Calculated properties

[PBEsol] ferberite (ferrous tungstate) [P2/c, no. 13], (001) slab, 9.8 Å slab: surface energy σ = 1.00 J m-2
[r2SCAN+SOC] cubic VCsCl₆ [F4̄3m, no. 216], Mo_V, 1-in-4 replacement: total magnetization of the cell = 0.997 μB, maximum site-projected spin moment = 0.759 μB, magnitude of the largest atomic orbital magnetic moment = 0.336 μB
[r2SCAN] Zr2TiSe3Te3 [Cm], Br substituting for Se (next to 3 Zr), 1 in 9: DOS near EF (about ±0.4 eV) = 0.376 states/eV per atom
[r2SCAN] monoclinic InCdCsP₂ [C2/m, no. 12]: ΔEf = -0.41 eV per atom
[HSE06] indium monophosphide, slab model of the (110) surface, roughly 10 Å in thickness, outermost P sites occupied by As: ionization potential = 5.37 eV
[r2SCAN] 24R-SiC [R3m], Pd substituting for Si (site 6 of 8), 12.5% Pd (remark: doubtful): total magnetization of the cell = 0.273 μB, maximum site-projected spin moment = 0.096 μB
[rev-vdW-DF2] trigonal Hf₂ZrS₆ [P3̄1m, no. 162]: calculated bandgap energy = 0.83 eV
[SCAN+rVV10] trigonal Sb₃Te₂S [P3̄m1, no. 164], Vac_Sb (q = 0) (site 2 of 3), supercell of 48 atoms: calculated HOMO-LUMO gap = 0.000 eV
[r2SCAN+rVV10] tetrataenite (FeNi): mean atomic volume = 11.0 Å3/atom; vs experiment: volume = 11.49 Å³/atom (diffraction)
[r2SCAN+D3(BJ)+SOC] (100) tetragonal SnAlZn₂Ba surface [I4mm, no. 107], 6.9 Å slab: DOS near EF (about ±0.2 eV) = 0.434 states/eV per atom
[SG4] SrBe2N2 [I4/mcm], (100) surface, 11.2 Å film: ionization potential = 4.73 eV
[v2-sregTM] triclinic RhIr₃P₈ [P1, no. 1]: threshold energy for strong absorption (10 per micrometer) = 1.713 eV, reflectance (589 nm) = 44.38 %, refractive index at 589 nm = 4.831, extinction coefficient at 589 nm = 0.862, refractive index at 193 nm = 2.081, extinction coefficient at 193 nm = 2.508
[r2SCAN+D4] tetragonal zinc aluminum selenide [P4̄2m, no. 111], Vac_Al (q = 0), supercell of 56 atoms: total magnetization of the cell = 1 μB, maximum site-projected spin moment = 0.288 μB
[HSE06] Li2Cu2TeO6 [C2/m], neutral Cu-on-Li antisite, 33-atom cell (remark: doubtful): calculated maximum gap around the Fermi energy = 1.255 eV
[HSE06] orthorhombic RhIr₄La₂Ge₃ [C222, no. 21], Ag_Ir (site 1 of 3), 1-in-12 replacement (remark: doubtful: it includes the strain energy of another functional's geometry): substitution energy E_sub = 1.99 eV
[r2SCAN] orthorhombic Bi₂GaZr₂Hf₄ [Amm2, no. 38]: ΔEf = -0.43 eV per atom
[optB88-vdW] (112̄0) rhombohedral ZnCuPt₂ surface [R3̄m, no. 166], 5.5 Å slab (remark: doubtful: it includes the strain energy of another functional's geometry): surface energy σ = 1.78 J m-2
[r2SCAN] (112̄0) hexagonal PdSrAs surface [P6₃/mmc, no. 194], 4.2 Å slab (remark: doubtful: it includes the strain energy of another functional's geometry): surface energy σ = 1.03 J m-2
[r2SCAN] Ga7Te10 [R32], Au substituting for Te (site 2 of 5), 1 in 20 (remark: doubtful): substitution energy E_sub = 1.40 eV
[PBEsol] (0001) trigonal AlCu₂Ni₃ surface [P3̄m1, no. 164], 6.2 Å slab: work function Φ = 5.05 eV
[HSE06] Sc5Se4S [I4/m], (100) surface, 8.5 Å film: calculated bandgap energy = 0.00 eV
[HISS] (112̄0) trigonal PbMnTeO₆ surface [P312, no. 149], 5.1 Å slab (remark: not the ground state): net magnetic moment μ = 0.33 μ_B/atom
[PBEsol] tetragonal NbTa₂VC₄ [I4̄m2, no. 119], neutral vanadium-on-Ta antisite defect (site 1 of 2), relative to the pure elements, supercell of 32 atoms: defect formation enthalpy ΔHf = 0.48 eV
[optB86b-vdW] ScCu2Ga3 [P6/mmm]: DOS near EF (about ±0.4 eV) = 0.312 states/eV per atom
[r2SCAN+rVV10] (010) monoclinic Cd₂MgO₃ surface [Cc, no. 9], 15.6 Å slab: EA = 4.58 eV
[r2SCAN] (0001) hexagonal CaSr₃Ba₃ surface [P6₃/m, no. 176], 13.7 Å slab: surface energy σ = 0.36 J m-2
[r2SCAN] monoclinic ZnCdSiO₄ [Cm, no. 8], Au_Zn (3-fold site), 1-in-4 replacement: substitution energy E_sub = 4.56 eV
[PET-MAD-S 1.6 (machine-learned potential)] (101) tetragonal V₅S₄ surface [I4/m, no. 87], 5.9 Å slab: surface energy σ = 1.56 J m-2
[PBEsol] V2NbTa2C5 [I4/mmm], (110) surface, 6.5 Å film: calculated bandgap energy = 0.00 eV
[r2SCAN] tetragonal Ti₂ZrHfAs₂ [I4mm, no. 107], Ti_Zr (q = 0), relative to the pure elements, supercell of 30 atoms: defect formation enthalpy ΔHf = 0.64 eV
[r2SCAN] MoPd2Au2 [P-3m1], neutral Mo vacancy, 35-atom cell: average outward displacement of the defect's nearest neighbors = -0.020 Å, largest displacement of a host atom = 0.165 Å
[HSE06] K4IrO4 [C2/m], F substituting for O, 1 in 16: maximum site-projected spin moment = 1.429 μB